Relaxed structures from a DFT study of interstitial Fe in PbS (Fm-3m)

They can include metastable forms and reference structures, such as a clean host or a free molecule. Learned potentials proposed many of the starting structures, and made any amorphous part.

A periodic cell (FePb64S64, charge +1, atomic moments summing to 2.9 μB), relaxed in r2SCAN+rVV10:
129
Lattice="-11.8838 0 11.8838 0 11.8838 11.8838 -11.8838 11.8838 0" pbc="T T T"
S -2.993 2.956 2.964
Pb -8.911 5.948 2.966
S -5.948 5.929 2.971
Pb -2.981 5.939 2.957
S -8.924 8.907 2.969
Pb -5.949 8.899 2.961
S -11.893 11.859 2.95
S -11.859 14.839 5.734
Pb -3.07 2.949 5.843
Pb -11.901 11.768 5.832
S -5.947 2.953 5.92
Pb -5.958 5.937 5.934
S -2.979 5.908 5.939
S -11.894 8.883 5.914
Pb -8.915 8.889 5.932
S -5.95 8.895 5.931
Pb -2.982 8.883 5.931
S -14.879 11.854 5.918
S -8.936 11.863 5.928
Pb -5.963 11.867 5.927
Pb -11.887 17.782 5.934
S -8.922 5.923 5.951
Pb -12.353 14.373 8.433
S -9.01 2.965 8.921
Pb -6.036 2.956 8.896
S -11.884 5.858 8.924
Pb -8.929 5.912 8.905
S -5.939 5.929 8.909
Pb -11.903 8.819 8.899
S -14.887 8.89 8.904
S -8.93 8.888 8.907
Pb -5.952 8.89 8.899
S -2.99 8.89 8.904
S -11.873 11.682 8.907
Pb -14.956 11.778 8.893
Pb -8.943 11.816 8.907
Pb -3.003 11.837 8.884
S -17.837 11.859 8.903
S -5.955 11.87 8.9
S -8.957 14.829 8.878
S -15.07 14.86 8.94
Pb -14.868 17.779 8.914
Pb -11.897 20.763 8.911
S -11.831 17.672 9.003
Fe -10.688 15.772 9.895
S -11.858 14.919 11.733
S -11.884 2.966 11.792
Pb -11.889 11.868 11.848
Pb -14.881 14.855 11.843
Pb -8.931 2.959 11.861
S -14.852 5.929 11.881
Pb -11.896 5.921 11.865
S -8.921 5.933 11.887
Pb -5.967 5.929 11.873
S -17.836 8.905 11.874
Pb -14.866 8.896 11.882
S -11.896 8.913 11.869
Pb -8.927 8.895 11.876
S -5.953 8.903 11.873
Pb -3.003 8.91 11.863
S -20.809 11.877 11.871
Pb -17.845 11.874 11.879
S -14.866 11.873 11.858
S -8.925 11.866 11.873
Pb -5.949 11.854 11.859
S -2.983 11.873 11.863
S -17.832 14.844 11.875
S -5.915 14.847 11.866
S -14.873 17.82 11.89
S -8.92 17.817 11.894
Pb -5.954 17.828 11.887
S -11.896 20.823 11.869
Pb -8.912 20.785 11.891
Pb -8.809 14.81 12.016
Pb -11.943 17.919 11.98
Pb -11.902 2.956 14.757
Pb -8.926 5.931 14.839
S -14.866 8.898 14.846
Pb -11.899 8.899 14.844
Pb -5.958 8.895 14.84
Pb -20.798 11.871 14.832
S -17.834 11.869 14.844
Pb -14.867 11.869 14.831
S -11.895 11.874 14.836
S -5.954 11.869 14.843
Pb -3.002 11.852 14.828
S -20.805 14.845 14.837
Pb -17.837 14.841 14.834
S -14.862 14.84 14.847
Pb -11.896 14.85 14.831
Pb -5.948 14.845 14.848
S -14.87 20.781 14.845
Pb -11.898 20.784 14.843
S -11.893 5.927 14.876
S -8.926 8.904 14.852
Pb -8.937 11.853 14.852
S -8.927 14.85 14.905
S -17.834 17.813 14.852
Pb -14.889 17.805 14.856
S -11.894 17.811 14.902
S -11.884 14.83 17.738
S -11.894 8.883 17.812
Pb -8.938 8.905 17.802
Pb -11.91 11.84 17.788
S -14.873 11.856 17.806
S -8.934 11.867 17.814
Pb -5.967 11.851 17.796
Pb -20.825 14.847 17.756
S -17.83 14.837 17.816
Pb -14.887 14.824 17.782
Pb -8.945 14.84 17.826
S -20.803 17.809 17.819
Pb -17.834 17.802 17.8
S -14.863 17.799 17.826
Pb -11.897 17.784 17.819
S -17.839 20.778 17.813
Pb -14.887 20.768 17.797
S -11.895 11.802 20.78
Pb -8.95 11.874 20.784
Pb -17.798 14.836 20.776
S -14.918 14.832 20.792
Pb -11.916 14.824 20.761
S -17.797 17.804 20.795
Pb -14.868 17.79 20.787
Pb -20.718 17.939 20.765
S -20.82 20.834 20.797
Pb -17.84 20.784 20.786
Pb -11.898 11.872 23.727
Pb -14.858 14.84 23.735

A periodic cell (FePb27S27, charge +1, atomic moments summing to 2.9 μB), relaxed in r2SCAN+rVV10 with forces of up to 0.10 eV/Å left:
55
Lattice="8.9129 0 -8.9129 0 8.9129 -8.9129 8.9129 8.9129 0" pbc="T T T"
Pb 11.971 14.769 -14.978
S 8.939 8.951 -14.876
Pb 8.91 11.831 -14.862
S 11.932 11.809 -14.871
S 14.94 14.843 -14.851
Pb 17.808 14.823 -14.826
S 11.79 14.95 -11.987
Pb 11.807 5.932 -11.919
Pb 8.915 8.803 -11.924
S 6.018 8.919 -11.886
Pb 3.109 9.004 -11.868
S 11.931 8.972 -11.881
S 8.982 11.632 -11.883
Pb 11.849 11.851 -11.935
S 14.886 11.886 -11.874
Pb 17.774 11.87 -11.895
Pb 14.82 14.818 -11.914
S 8.828 5.82 -11.792
Pb 8.46 14.37 -11.484
S 11.903 5.931 -8.98
S 8.951 8.897 -8.967
S 8.943 2.956 -8.9
S 5.965 5.929 -8.91
Pb 8.897 5.888 -8.924
Pb 14.774 5.921 -8.88
Pb 0.003 8.876 -8.876
S 3.009 8.9 -8.9
Pb 5.926 8.878 -8.933
Pb 11.9 8.907 -8.944
S 14.886 8.895 -8.913
Pb 8.901 11.785 -8.891
S 5.971 11.866 -8.906
S 11.913 11.872 -8.919
Pb 14.842 11.859 -8.948
Pb 11.878 14.837 -8.938
S 8.95 14.864 -8.76
Pb 8.866 8.98 -6.087
S 3.055 5.891 -6.001
Pb 5.924 5.921 -5.983
Pb 2.97 8.874 -5.977
Pb 14.845 8.904 -5.996
Pb 5.922 11.836 -5.981
Pb 11.887 11.852 -5.999
S 5.983 2.958 -5.926
S 11.913 8.846 -5.938
S 5.951 8.897 -5.949
S 8.965 11.929 -5.936
S 9.053 6.013 -5.814
Fe 9.915 7.179 -3.953
Pb 5.872 2.9 -3.009
S 3.01 3.038 -2.985
S 5.756 5.984 -2.977
Pb 5.881 8.89 -3.01
S 8.918 8.87 -2.932
Pb 2.949 2.93 -0.025

A periodic cell (FePb64S64, charge +1, atomic moments summing to 2.9 μB), relaxed in r2SCAN+rVV10:
129
Lattice="-11.8838 0 11.8838 0 11.8838 11.8838 -11.8838 11.8838 0" pbc="T T T"
Pb -0.014 2.936 2.952
S -2.981 2.961 2.974
S -5.945 5.931 2.993
Pb -2.967 5.933 2.979
S -8.913 8.896 2.96
Pb -5.966 8.893 2.954
S -11.898 11.87 2.966
Pb -8.927 11.872 2.966
S -8.898 5.932 5.937
S -11.891 8.893 5.94
Pb -8.933 8.901 5.933
S -5.957 8.898 5.944
S -14.864 11.876 5.942
Pb -11.897 11.858 5.938
S -8.921 11.871 5.939
Pb -5.972 11.881 5.947
S -11.889 14.824 5.929
Pb -8.912 14.823 5.937
S -5.95 2.963 5.951
Pb -5.952 5.94 5.96
Pb -14.854 14.834 5.965
S -2.878 5.986 6.079
Fe -1.977 7.211 7.923
S -12.027 17.868 8.817
Pb -6.04 2.87 8.91
S -8.926 2.952 8.907
S -11.971 5.936 8.898
Pb -9.01 5.931 8.907
S -6.133 5.952 8.933
S -14.844 8.829 8.893
Pb -11.902 8.898 8.907
S -8.93 8.902 8.901
Pb -6.012 8.894 8.905
S -3.003 8.893 8.939
Pb -14.869 11.796 8.912
S -17.854 11.869 8.912
S -11.901 11.873 8.905
Pb -8.938 11.873 8.907
S -5.962 11.871 8.912
S -14.835 14.657 8.889
Pb -11.925 14.834 8.893
S -8.927 14.847 8.906
Pb -5.982 14.832 8.922
Pb -8.938 17.819 8.893
Pb -15.296 17.394 9.332
S -11.911 2.956 11.877
S -14.887 5.927 11.948
Pb -11.926 5.929 11.878
S -8.956 5.931 11.884
S -17.839 8.89 11.885
Pb -14.869 8.877 11.872
S -11.9 8.897 11.875
Pb -8.937 8.912 11.875
S -5.956 8.894 11.887
S -20.814 11.871 11.878
Pb -17.855 11.86 11.895
S -14.872 11.861 11.895
Pb -11.89 11.866 11.879
S -8.93 11.874 11.875
Pb -5.957 11.866 11.881
S -2.989 11.867 11.886
Pb -0.024 11.878 11.897
Pb -20.826 14.829 11.893
S -17.848 14.838 11.888
S -11.909 14.845 11.877
Pb -8.938 14.847 11.877
S -5.962 14.843 11.886
Pb -2.999 14.83 11.903
Pb -11.923 17.824 11.873
S -8.948 17.815 11.871
Pb -5.977 17.803 11.9
Pb -14.862 20.776 11.934
S -11.894 20.782 11.892
Pb -8.915 20.777 11.891
Pb -6.059 5.935 11.978
Pb -14.871 14.751 11.959
S -14.885 17.83 12.052
S -11.889 5.924 14.806
Pb -8.918 5.927 14.842
S -14.854 8.896 14.793
Pb -11.876 8.911 14.848
S -8.915 8.9 14.844
Pb -14.864 11.877 14.842
S -11.896 11.869 14.849
Pb -8.923 11.88 14.847
S -8.924 14.847 14.849
S -11.894 17.813 14.831
Pb -8.926 17.811 14.847
Pb -5.95 8.911 14.861
S -17.838 11.87 14.857
S -5.95 11.873 14.855
S -20.809 14.84 14.85
Pb -17.854 14.829 14.862
S -14.866 14.833 14.856
Pb -11.884 14.844 14.851
Pb -5.955 14.845 14.858
S -17.84 17.816 14.882
Pb -14.866 17.811 14.931
S -14.858 20.783 14.861
Pb -11.891 20.782 14.855
Pb -14.867 23.755 14.86
Pb -14.904 9.016 17.678
Pb -23.674 17.753 17.715
S -11.887 8.889 17.826
Pb -8.92 8.912 17.802
S -14.864 11.908 17.832
Pb -11.884 11.871 17.808
S -8.922 11.871 17.821
Pb -5.954 11.865 17.814
S -17.833 14.842 17.837
Pb -14.867 14.848 17.84
S -11.899 14.849 17.824
Pb -8.93 14.843 17.806
S -20.759 17.81 17.816
Pb -17.837 17.814 17.846
Pb -11.901 17.814 17.824
S -17.823 20.78 17.83
Pb -14.865 20.782 17.826
S -14.85 17.821 17.897
Pb -14.875 11.924 20.8
S -11.909 11.91 20.789
Pb -8.918 11.879 20.789
S -14.87 14.813 20.801
Pb -11.92 14.848 20.791
S -17.902 17.813 20.815
Pb -14.881 17.802 20.808
S -20.74 20.781 20.782
Pb -17.828 20.762 20.794
Pb -23.631 20.906 20.831

A periodic cell (FePb27S27, charge +3, net moment 5 μB), relaxed in HSE06:
55
Lattice="8.9129 0 -8.9129 0 8.9129 -8.9129 8.9129 8.9129 0" pbc="T T T"
S 8.914 8.905 -14.813
S 12.035 12.082 -14.686
S 14.708 14.674 -14.686
Fe 13.373 13.366 -13.343
S 14.717 12.085 -11.995
S 12.033 14.672 -12.003
S 8.995 5.932 -11.862
S 11.9 8.784 -11.853
Pb 8.888 8.901 -11.897
S 8.839 11.882 -11.853
S 5.969 9.029 -11.836
Pb 6.189 6.202 -11.617
Pb 11.621 11.601 -11.644
S 11.901 5.933 -8.981
S 5.955 11.882 -8.962
S 8.918 2.969 -8.888
Pb 8.891 5.922 -8.911
S 2.994 8.904 -8.891
Pb 5.905 8.9 -8.916
S 8.93 8.89 -8.877
Pb 11.844 8.884 -8.93
S 14.862 8.906 -8.87
Pb 17.792 8.902 -8.925
Pb 14.843 11.848 -8.873
Pb 8.888 11.861 -8.916
S 8.924 14.835 -8.885
Pb 11.837 14.847 -8.887
S 5.945 5.932 -8.813
S 11.886 11.881 -8.836
Pb 11.619 6.177 -6.184
Pb 6.161 11.603 -6.18
S 5.988 2.871 -5.97
Pb 8.844 2.927 -5.965
S 2.896 6.028 -5.991
Pb 2.913 8.86 -5.978
Pb 8.874 8.884 -5.962
Pb 14.823 8.908 -5.963
Pb 11.842 11.862 -5.962
Pb 8.919 14.849 -5.967
Pb 5.919 5.919 -5.948
S 8.821 5.931 -5.907
S 5.952 8.784 -5.906
S 11.881 9.017 -5.925
S 8.97 11.881 -5.922
Pb 5.924 2.959 -2.968
Pb 2.945 5.919 -2.974
Pb 5.923 8.879 -2.969
Pb 11.841 8.907 -2.982
Pb 8.931 11.848 -2.961
S 2.918 2.87 -2.907
Pb 8.868 5.946 -2.95
S 6.008 6.037 -2.886
S 8.935 8.906 -2.946
Pb 2.925 2.927 -0.049
Pb 5.941 5.945 -0.024

A periodic cell (FePb27S27, charge +2, net moment 4 μB), relaxed in HSE06:
55
Lattice="8.9129 0 -8.9129 0 8.9129 -8.9129 8.9129 8.9129 0" pbc="T T T"
S 8.929 8.909 -14.819
S 11.966 12.026 -14.777
S 14.756 14.638 -14.719
Fe 13.265 13.3 -13.297
S 8.997 5.924 -11.857
Pb 8.87 8.896 -11.909
Pb 14.831 8.904 -11.895
Pb 17.792 11.865 -11.891
S 14.805 12.065 -11.913
S 11.981 14.759 -11.92
S 11.896 8.811 -11.837
S 5.969 9.031 -11.833
S 8.87 11.861 -11.84
Pb 6.153 6.154 -11.69
Pb 11.626 11.593 -11.645
S 11.902 5.933 -8.96
S 8.925 2.97 -8.882
Pb 8.883 5.922 -8.91
Pb 14.839 5.943 -8.922
S 2.995 8.903 -8.881
Pb 5.899 8.903 -8.923
S 8.935 8.897 -8.871
Pb 11.837 8.877 -8.924
S 14.884 8.908 -8.871
Pb 17.785 8.901 -8.934
S 5.958 11.884 -8.946
Pb 8.874 11.858 -8.919
Pb 14.828 11.861 -8.924
S 8.933 14.848 -8.889
Pb 11.845 14.837 -8.926
S 5.962 5.936 -8.825
S 11.888 11.869 -8.848
Pb 11.673 6.158 -6.168
Pb 6.136 11.684 -6.156
Pb 8.872 2.944 -5.963
Pb 2.925 8.885 -5.977
Pb 8.866 8.884 -5.964
Pb 14.82 8.888 -5.971
Pb 8.88 14.844 -5.968
S 5.972 2.861 -5.938
Pb 5.9 5.921 -5.934
S 8.855 5.935 -5.916
S 2.926 6.006 -5.948
S 5.959 8.785 -5.903
S 11.893 9.021 -5.917
S 8.978 11.882 -5.915
Pb 11.867 11.885 -5.936
Pb 5.893 2.975 -3
Pb 2.967 5.904 -3.007
Pb 8.892 5.936 -2.968
Pb 11.847 8.884 -2.995
S 2.96 2.921 -2.936
S 5.986 6.027 -2.895
S 8.937 8.892 -2.93
Pb 2.933 2.947 -0.029

A periodic cell (FePb27S27, charge +1, net moment 3 μB), relaxed in HSE06:
55
Lattice="8.9129 0 -8.9129 0 8.9129 -8.9129 8.9129 8.9129 0" pbc="T T T"
S 8.945 8.898 -14.816
S 11.988 11.997 -14.798
S 14.792 14.674 -14.724
Fe 13.121 13.386 -13.124
S 9.024 5.93 -11.868
Pb 8.846 8.877 -11.922
S 14.85 12.029 -11.937
S 11.944 14.874 -11.874
Pb 6.122 6.092 -11.772
S 11.91 8.824 -11.832
S 5.985 9.023 -11.843
S 8.872 11.86 -11.83
Pb 11.605 11.579 -11.636
S 11.922 5.938 -8.971
S 5.963 11.867 -8.963
S 8.926 2.967 -8.878
Pb 8.876 5.915 -8.921
S 3.009 8.901 -8.881
Pb 5.897 8.908 -8.925
S 8.946 8.899 -8.87
Pb 11.842 8.862 -8.914
S 14.896 8.899 -8.879
Pb 8.84 11.856 -8.892
S 11.896 11.864 -8.86
Pb 14.831 11.864 -8.935
S 8.944 14.842 -8.895
Pb 11.846 14.831 -8.893
S 5.977 5.924 -8.827
Pb 11.727 6.089 -6.151
S 6.01 2.86 -5.973
Pb 8.881 2.941 -5.972
Pb 5.911 5.919 -5.958
S 2.939 6.007 -5.957
Pb 2.931 8.881 -5.982
Pb 8.845 8.891 -5.979
Pb 14.818 8.902 -5.979
Pb 5.994 11.797 -6.04
Pb 11.842 11.872 -5.957
Pb 8.873 14.83 -5.975
S 8.869 5.931 -5.925
S 5.978 8.789 -5.913
S 11.915 9 -5.921
S 8.992 11.871 -5.916
Pb 5.902 2.966 -2.99
Pb 2.957 5.896 -3.002
Pb 8.861 5.925 -2.981
Pb 5.91 8.895 -3.004
Pb 11.835 8.924 -3.003
Pb 8.871 11.861 -3.007
S 2.972 2.937 -2.934
S 6.007 6.031 -2.889
S 8.952 8.895 -2.932
Pb 2.949 2.941 -0.013
Pb 5.932 5.936 -0.017
Pb 8.872 8.891 -0.031

A periodic cell (FePb27S27, net moment 4 μB), relaxed in HSE06:
55
Lattice="8.9129 0 -8.9129 0 8.9129 -8.9129 8.9129 8.9129 0" pbc="T T T"
Pb 14.817 11.877 -14.883
S 8.965 8.908 -14.808
S 11.93 11.895 -14.824
S 14.922 14.876 -14.741
Pb 11.811 11.897 -11.959
S 11.816 14.773 -11.952
Pb 8.846 8.906 -11.889
S 11.875 8.868 -11.897
Pb 17.721 11.84 -11.914
Pb 14.768 14.868 -11.886
Pb 11.867 17.78 -11.903
S 5.978 8.979 -11.83
S 8.95 11.9 -11.843
S 14.901 11.924 -11.818
S 8.701 5.996 -11.741
Fe 12.844 7.118 -10.926
S 12.043 5.992 -8.974
Pb 11.883 14.867 -8.999
Pb 8.9 0.017 -8.897
Pb 5.94 2.983 -8.917
S 8.976 2.983 -8.871
Pb 8.904 5.959 -8.911
Pb 5.916 8.901 -8.94
S 3.027 8.976 -8.882
S 8.95 8.953 -8.87
Pb 8.884 11.879 -8.949
S 11.955 11.92 -8.873
S 6.062 5.94 -8.797
S 14.926 8.921 -8.844
Pb 11.85 8.979 -8.815
S 6.011 11.864 -8.846
Pb 6.033 14.825 -8.824
S 9.031 14.877 -8.85
S 3.118 5.988 -6.151
Pb 5.957 0.016 -5.955
Pb 8.884 2.959 -5.973
Pb 11.847 5.933 -5.99
Pb 5.946 5.959 -5.952
Pb 2.965 8.906 -6.009
Pb 8.878 8.919 -5.977
Pb 11.854 11.838 -6.048
Pb 8.841 14.853 -6.016
S 5.99 2.984 -5.884
S 8.988 5.93 -5.871
S 5.991 8.954 -5.908
S 11.937 8.953 -5.885
S 8.955 11.859 -5.902
Pb 2.439 5.507 -3.502
Pb 5.877 2.982 -2.989
Pb 8.865 5.934 -3.009
Pb 6.042 8.98 -3.006
S 3.034 2.785 -2.913
S 8.975 8.961 -2.923
S 5.882 5.995 -2.818
Pb 2.953 2.982 -0.066

A periodic cell (FePb27S27, charge +4), relaxed in HSE06:
55
Lattice="8.9129 0 -8.9129 0 8.9129 -8.9129 8.9129 8.9129 0" pbc="T T T"
S 8.921 8.919 -14.833
S 12.064 12.132 -14.644
S 14.431 14.443 -14.443
Fe 13.169 13.216 -13.183
S 14.637 12.157 -12.065
S 12.09 14.656 -12.079
S 9.057 5.943 -11.888
Pb 11.874 5.942 -11.888
S 11.912 8.816 -11.879
Pb 8.893 8.884 -11.884
S 5.964 9.082 -11.875
Pb 5.964 11.866 -11.858
S 8.858 11.895 -11.853
Pb 6.209 6.195 -11.656
Pb 11.578 11.54 -11.587
S 11.93 5.939 -9.051
S 5.948 11.902 -9.005
Pb 5.952 2.909 -8.853
S 8.924 2.967 -8.901
Pb 8.884 5.927 -8.894
S 2.994 8.922 -8.919
Pb 5.923 8.888 -8.901
S 8.928 8.9 -8.898
Pb 11.862 8.877 -8.917
S 14.861 8.929 -8.897
Pb 8.882 11.855 -8.893
S 11.878 11.888 -8.863
S 8.954 14.83 -8.925
Pb 11.83 14.861 -8.882
S 5.962 5.934 -8.772
Pb 11.642 6.188 -6.212
Pb 6.158 11.618 -6.168
S 2.768 6.088 -6.064
S 6.031 2.754 -6.033
Pb 8.841 2.908 -5.965
Pb 5.948 5.925 -5.962
Pb 0.015 5.966 -5.981
Pb 2.916 8.882 -5.987
Pb 14.852 8.904 -5.963
Pb 11.84 11.863 -5.979
S 8.761 5.921 -5.923
S 5.934 8.729 -5.91
Pb 8.873 8.88 -5.947
S 11.902 9.07 -5.936
S 9.004 11.891 -5.926
Pb 2.965 0.023 -2.989
Pb 0.057 2.938 -2.961
S 8.952 8.928 -2.968
S 2.892 2.86 -2.903
Pb 8.879 5.957 -2.931
Pb 5.963 8.892 -2.939
S 6.078 6.106 -2.768
Pb 2.943 2.933 -0.075
Pb 5.963 5.966 -0.018
Pb 8.912 8.916 -0.013

A periodic cell (FePb27S27, charge +4, net moment 4 μB), relaxed in HSE06:
55
Lattice="8.9129 0 -8.9129 0 8.9129 -8.9129 8.9129 8.9129 0" pbc="T T T"
S 8.916 8.895 -14.829
S 12 12.071 -14.707
S 14.65 14.663 -14.655
Fe 13.305 13.33 -13.305
S 14.711 12.072 -11.994
S 12.004 14.72 -12.001
S 8.991 5.929 -11.889
S 11.891 8.784 -11.859
Pb 8.896 8.905 -11.883
S 5.949 8.991 -11.859
Pb 5.935 11.858 -11.874
S 8.838 11.899 -11.862
Pb 6.197 6.184 -11.641
Pb 11.61 11.569 -11.619
S 11.918 5.931 -8.993
S 5.941 11.91 -8.967
S 8.918 2.976 -8.9
Pb 8.893 5.934 -8.897
S 2.982 8.899 -8.899
Pb 5.924 8.909 -8.9
S 8.921 8.883 -8.894
Pb 11.864 8.896 -8.912
S 14.855 8.903 -8.893
Pb 17.807 8.905 -8.921
Pb 14.856 11.832 -8.872
Pb 8.891 11.861 -8.901
S 8.935 14.827 -8.912
Pb 11.848 14.853 -8.894
S 5.944 5.934 -8.821
S 11.881 11.896 -8.842
Pb 11.635 6.182 -6.204
Pb 6.159 11.617 -6.168
S 5.976 2.888 -5.971
Pb 8.862 2.923 -5.957
Pb 0.02 5.947 -5.96
S 2.894 5.995 -5.962
Pb 2.937 8.88 -5.964
Pb 14.847 8.928 -5.959
Pb 5.935 5.936 -5.941
S 8.813 5.928 -5.915
S 5.939 8.771 -5.912
Pb 8.883 8.899 -5.945
S 11.883 8.989 -5.921
S 8.964 11.9 -5.923
Pb 11.86 11.851 -5.948
Pb 2.968 5.927 -2.976
Pb 8.883 5.944 -2.954
Pb 5.939 8.887 -2.959
S 8.929 8.898 -2.958
Pb 11.858 8.922 -2.972
Pb 8.936 11.836 -2.96
S 2.923 2.927 -2.921
S 5.966 5.996 -2.898
Pb 2.942 2.924 -0.036
Pb 5.939 5.947 -0.029

A periodic cell (FePb27S27, charge +4, net moment 4 μB), relaxed in HSE06 with forces of up to 0.11 eV/Å left:
55
Lattice="8.9129 0 -8.9129 0 8.9129 -8.9129 8.9129 8.9129 0" pbc="T T T"
S 8.914 8.903 -14.843
S 12.025 12.089 -14.713
S 14.694 14.716 -14.698
Fe 13.368 13.367 -13.362
S 14.717 12.087 -12.014
S 12.035 14.714 -12.033
S 8.998 5.944 -11.891
S 11.897 8.788 -11.88
Pb 8.917 8.914 -11.885
S 5.957 9.002 -11.871
Pb 5.944 11.871 -11.885
S 8.844 11.915 -11.879
Pb 11.643 11.608 -11.654
Pb 6.196 6.192 -11.634
S 11.909 5.942 -9.001
S 5.949 11.915 -8.98
Pb 5.959 2.929 -8.876
S 8.92 2.989 -8.909
Pb 8.912 5.945 -8.913
Pb 2.947 5.954 -8.899
S 2.983 8.903 -8.912
Pb 5.944 8.915 -8.912
S 8.919 8.891 -8.91
Pb 11.881 8.909 -8.921
S 14.851 8.907 -8.903
Pb 8.909 11.871 -8.917
S 8.923 14.837 -8.91
S 5.939 5.943 -8.829
S 11.891 11.909 -8.848
Pb 11.631 6.188 -6.198
Pb 6.171 11.613 -6.179
Pb 5.95 0.02 -5.958
S 5.989 2.917 -5.986
Pb 8.866 2.928 -5.969
Pb 0.017 5.958 -5.969
S 2.919 6.013 -5.991
Pb 2.945 8.887 -5.966
Pb 11.873 11.865 -5.954
Pb 5.933 5.926 -5.941
S 8.824 5.94 -5.92
S 5.943 8.788 -5.929
Pb 8.906 8.908 -5.948
S 11.882 9.002 -5.946
S 8.979 11.909 -5.938
Pb 2.958 0.018 -2.968
Pb 0.038 2.929 -2.955
Pb 2.977 5.928 -2.983
Pb 8.895 5.956 -2.958
Pb 5.957 8.897 -2.956
S 8.923 8.906 -2.975
S 2.925 2.917 -2.924
S 5.993 6.013 -2.92
Pb 2.944 2.928 -0.05
Pb 5.956 5.958 -0.024
Pb 8.907 8.912 -0.004

A periodic cell (FePb27S27, charge +3, net moment 5 μB), relaxed in DD-RSH-CAM:
55
Lattice="8.9129 0 -8.9129 0 8.9129 -8.9129 8.9129 8.9129 0" pbc="T T T"
S 8.913 8.903 -14.813
S 12.016 12.07 -14.705
S 14.729 14.684 -14.706
Fe 13.373 13.372 -13.342
S 14.737 12.074 -11.976
S 12.013 14.681 -11.982
S 8.992 5.933 -11.862
S 11.899 8.779 -11.853
Pb 8.889 8.9 -11.898
S 8.84 11.881 -11.851
S 5.971 9.031 -11.835
Pb 6.203 6.213 -11.603
Pb 11.611 11.59 -11.636
S 11.9 5.933 -8.978
S 5.956 11.88 -8.96
S 8.918 2.968 -8.889
Pb 8.889 5.917 -8.912
S 2.993 8.903 -8.892
Pb 5.904 8.898 -8.916
S 8.93 8.889 -8.878
Pb 11.846 8.887 -8.93
S 14.863 8.906 -8.87
Pb 17.793 8.902 -8.923
Pb 8.89 11.864 -8.915
Pb 14.841 11.852 -8.878
S 8.924 14.837 -8.885
Pb 11.838 14.845 -8.891
S 5.945 5.933 -8.816
S 11.884 11.88 -8.84
Pb 11.606 6.186 -6.197
Pb 6.168 11.591 -6.19
S 5.983 2.87 -5.965
Pb 8.85 2.929 -5.964
S 2.901 6.028 -5.986
Pb 2.914 8.871 -5.977
Pb 8.874 8.886 -5.959
Pb 14.823 8.9 -5.961
Pb 11.844 11.871 -5.96
Pb 8.914 14.848 -5.967
Pb 5.913 5.911 -5.946
S 8.823 5.932 -5.907
S 5.952 8.78 -5.907
S 11.879 9.019 -5.928
S 8.966 11.879 -5.923
Pb 5.92 2.968 -2.971
Pb 2.947 5.911 -2.979
Pb 5.924 8.892 -2.968
Pb 11.843 8.899 -2.982
Pb 8.926 11.851 -2.962
S 2.923 2.869 -2.912
Pb 8.875 5.944 -2.948
S 6.002 6.038 -2.892
S 8.935 8.906 -2.945
Pb 2.926 2.928 -0.043
Pb 5.943 5.944 -0.018

A periodic cell (FePb27S27, charge +2, net moment 4 μB), relaxed in DD-RSH-CAM:
55
Lattice="8.9129 0 -8.9129 0 8.9129 -8.9129 8.9129 8.9129 0" pbc="T T T"
S 8.927 8.91 -14.82
S 11.944 12.01 -14.799
S 14.781 14.659 -14.741
Fe 13.3 13.32 -13.301
S 8.983 5.929 -11.853
Pb 8.872 8.895 -11.906
Pb 14.833 8.912 -11.892
Pb 17.79 11.86 -11.888
S 14.828 12.042 -11.891
S 11.958 14.778 -11.9
S 11.89 8.823 -11.834
S 5.971 9.019 -11.829
S 8.88 11.855 -11.837
Pb 6.166 6.168 -11.668
Pb 11.619 11.595 -11.647
S 8.924 2.969 -8.879
Pb 8.885 5.922 -8.911
S 11.898 5.937 -8.95
Pb 14.843 5.945 -8.919
S 2.994 8.901 -8.879
Pb 5.9 8.902 -8.922
S 8.933 8.897 -8.871
Pb 11.837 8.88 -8.922
S 14.883 8.906 -8.871
Pb 17.787 8.901 -8.933
S 5.961 11.88 -8.936
Pb 8.877 11.858 -8.917
S 11.884 11.862 -8.863
Pb 14.832 11.86 -8.927
Pb 11.842 14.839 -8.935
S 8.929 14.85 -8.89
S 5.965 5.942 -8.836
Pb 11.652 6.156 -6.181
Pb 6.138 11.663 -6.172
Pb 8.882 2.944 -5.963
Pb 2.924 8.898 -5.976
Pb 8.867 8.885 -5.964
Pb 14.82 8.881 -5.969
Pb 8.879 14.846 -5.969
S 5.958 2.869 -5.926
Pb 2.959 2.974 -5.933
Pb 5.89 5.913 -5.927
S 8.861 5.94 -5.919
S 2.938 5.997 -5.935
S 5.96 8.791 -5.907
S 11.886 9.003 -5.923
S 8.96 11.878 -5.918
Pb 5.886 2.982 -3.01
Pb 2.972 5.901 -3.012
Pb 8.899 5.936 -2.965
Pb 11.845 8.877 -2.994
S 2.97 2.931 -2.948
S 5.974 6.019 -2.909
S 8.932 8.889 -2.93
Pb 2.931 2.946 -0.016
